We ran SCAN on Al$_4$TeSe$_2$S (P3m1, trigonal) (+0.75% biaxial strain in the (0001) plane) and found that its calculated band gap is 1.11 eV.
When AgLuSe$_2$ (P2$_1$2$_1$2$_1$, orthorhombic) is calculated with mBJ, the hole mass (harmonic mean over directions) is 0.665 m_e.
We ran B3PW91 on Zn$_2$SeTe (P3m1, trigonal) and found that its calculated smallest direct gap is 1.681 eV. In experiments on ZnSe0.5Te0.5 (alloy, F-43m), the band gap is 2.12 eV.
We ran PBEsol on Pb$_2$K (Fd-3m, cubic) and found that its bulk modulus is 25 GPa.
We ran LDA on B2 HgLa (remark: without LO-TO splitting) and found that its highest zone-center phonon frequency is 82 cm⁻¹.
When monoclinic Ge₄SSeTe₂ (Pm, #6) is calculated with PBE (remark: doubtful: the gap is so narrow that the bands may be inverted), the hole mass (harmonic mean over directions) is 0.195 m_e.
We ran PBEsol on a 2D sheet of dibismuth tritelluride (+1% biaxial strain in its plane) and found that its ionization potential is 5.44 eV.
We ran PBE on MoCrO$_6$ (P4mm, tetragonal) and found that its formation energy is -1.69 eV per atom.
When Bi2Se (P-3m1) (+3% biaxial strain in the (10-10) plane) is calculated with PBE, the mean in-plane stress, positive in tension is 1.443 GPa.
When Al$_2$InScO$_6$ (R3, rhombohedral) (+2% biaxial strain in the (11-20) plane) is calculated with MACE-MPA-0 (machine-learned potential), the volume is 10.6 Å³ per atom.
We ran SCAN on MnPTe$_3$ (C2/m, monoclinic) and found that its net magnetic moment is 0.00 μB per atom.
When TiO2 (P3121) is calculated with revPBE (remark: doubtful: it includes the strain energy of another functional's geometry), the formation energy is -2.94 eV per atom. Experiment gives TiO2 (phase not stated) a formation enthalpy of -939.7 kJ/mol, or -3.246 eV/atom (298.15 K).
When B$_3$PAs$_2$ (Imm2, orthorhombic) (+2.4% biaxial strain in the (100) plane, other dimensions held) is calculated with PET-MAD-S 1.6 (machine-learned potential) (remark: without LO-TO splitting), the highest zone-center phonon frequency is 707 cm⁻¹.
When ZrAgZnC2 (I-4m2) (-0.8% biaxial strain in the (001) plane) is calculated with revPBE, the volume is 19.3 Å³ per atom.
We ran LAK on L12 ScGa3 (Pm-3m) and found that its volume is 17.7 Å³ per atom. Experiment gives ScGa3 (Pm-3m) a volume of 17.17 Å³/atom (diffraction).
We ran PBE on a 2D sheet of PtZrSe$_4$ and found that its ionization potential is 5.25 eV.
When MgPbS$_2$ (R3m, rhombohedral) (at 3 GPa) is calculated with PBE0@PBE, the calculated band gap is 2.40 eV.
When zirconium sulfocarbide MAX phase (P6$_3$/mmc, hexagonal) (at 5 GPa) is calculated with SCAN, the volume is 15.0 Å³ per atom. Measurements on Zr2CS (P63/mmc) at ambient pressure find a volume of 15.12 Å³/atom (diffraction).
We ran PBEsol on Sn$_2$Au (I4/mmm, tetragonal) (-1.2% biaxial strain in the (001) plane) and found that its lattice constant a is 3.224 Å, its lattice constant c is 13.08 Å, its density is 10.61 g/cm³, its mean distance to the nearest neighbour is 2.980 Å, its shortest distance from Au to its first shell of neighbours is 2.980 Å and its longest distance from Au to its first shell of neighbours is 3.224 Å. Experiment gives unstrained Sn2Au (ε, orthorhombic, Pbca) a density of 10.07 g/cm³.
We ran PBEsol on AuCdSn2 (P-3m1) and found that its lattice constant a is 4.489 Å, its lattice constant c is 5.607 Å, its density is 9.280 g/cm³, its mean distance to the nearest neighbour is 2.821 Å, its shortest distance from Sn to its first shell of neighbours is 2.839 Å and its longest distance from Sn to its first shell of neighbours is 3.069 Å.
When Be$_3$Cd$_3$S$_5$Se (P3m1, trigonal) is calculated with GLLB-SC, the hole mass (harmonic mean over directions) is 0.657 m_e.
When 1T-hafnium(IV) selenide (P-3m1, trigonal) (+0.8% biaxial strain in the (0001) plane) is calculated with GLLB-SC, the calculated band gap is 0.95 eV. As measured, unstrained HfSe2 (CdI2 type, P-3m1) has a band gap of 1.13 eV (indirect, optical absorption).
When sodium yttrium oxide (I4$_1$/amd, tetragonal) is calculated with MACE-MPA-0 (machine-learned potential), the lowest optical phonon at the zone centre (negative if imaginary) is 85.18 cm⁻¹.
We ran rSCAN on Li3Fe3NiO8 (R-3m) and found that its largest spin moment on one atom is 4.072 μB.